Calculated properties

## rocksalt calcium selenide
PBE results
lattice constant a: 5.958 Å
expt.: a = 5.91 Å (host lattice for dilute Eu2+ doping)

## Cs4Ge(P2Se6)2 (space group Pca21)
revPBE results
remark: it relaxed far from the starting structure
energy of formation: -0.57 eV/atom

## NaCl-type terbium nitride
PET-OMat, Reuss's bound at 300 K, on a structure that the potential relaxed and DFT didn't results
bulk modulus: 149 GPa
expt.: bulk modulus 176 GPa (high-pressure X-ray powder diffraction to 43 GPa)

## K2Mo3O10 (space group C2/c), on the r2SCAN+D4 structure
r²SCAN results
electronic permittivity: 3.20

## half-Heusler titanium nickel tin
r²SCAN results
theoretical least direct gap: 1.35 eV

## K2Sn2S5 (space group C2/c)
r²SCAN results
lattice constant a: 11.127 Å
lattice constant b: 7.825 Å
lattice constant c: 11.686 Å
cell angle β: 108.28 degrees

## chromium aluminum carbide MAX phase (space group P63/mmc, no. 194)
PBE0 results
volume: 11.5 Å³/atom

## alpha-CsCl (space group Pm-3m), on the r2SCAN+rVV10 structure
G0W0@PBE results
theoretical least direct gap: 8.03 eV
expt.: band gap 8.3 eV (CsCl type, mostly low-temperature values)

## chalcopyrite zinc germanium phosphide (space group I-42d, no. 122)
r²SCAN+D3 results
isotropic shear modulus: 56.3 GPa
isotropic Young's modulus: 139 GPa
isotropic Poisson's ratio: 0.236
elastic constant C11: 139 GPa
elastic constant C12: 60.6 GPa
elastic constant C13: 62.6 GPa

## NaGe3P3 (space group Pmc21)
revPBE results
theoretical band gap: 1.23 eV
expt.: optical gap 2.06 eV (at an unstated temperature, by diffuse reflectance)

## double perovskite Ca2AlTaO6
HSE06, corrected for spin-orbit coupling results
theoretical band gap: 5.84 eV

## hexagonal MnPtGa (space group P63/mmc, no. 194)
HSEsol results
net moment: 1.45 μB/atom
expt.: saturation moment per atom 0.8767 μB (Ni2In type, powder, 4 K, VSM magnetometry)

## KB6 (potassium hexaboride) (space group Pm-3m, no. 221)
optB86b-vdW results
volume: 10.7 Å³/atom

## Ca3Fe2Si3O12 garnet
HSEsol results
spin moment of Fe: 4.08 μB

## A15 Zr3Au (space group Pm-3n, no. 223)
r²SCAN, corrected for spin-orbit coupling results
energy of formation: -0.41 eV/atom

## K2Mo2O7 (potassium dimolybdate) (space group P-1, no. 2)
PBE+U results
theoretical band gap: 3.51 eV